DFT results

NaRbFrSb in P-3m1 by PET-MAD-S 1.6+D3(BJ) (machine-learned potential) (remark: without LO-TO splitting) -> highest Γ-point phonon frequency 141 1/cm
SiO2 in P6222 by HSE -> cell volume per atom 13.7 A^3/atom [experiment: volume 13.23 Å³/atom (diffraction)]
ZnMg<sub>3</sub>Se<sub>2</sub>Te<sub>2</sub> in R3m by GGA-PBEsol -> Debye temperature from elastic constants 219.0 K
Mn<sub>2</sub>HgMgTe<sub>4</sub> in R3m by HSE (remark: not the ground state) -> net magnetization 1.25 μ_B/atom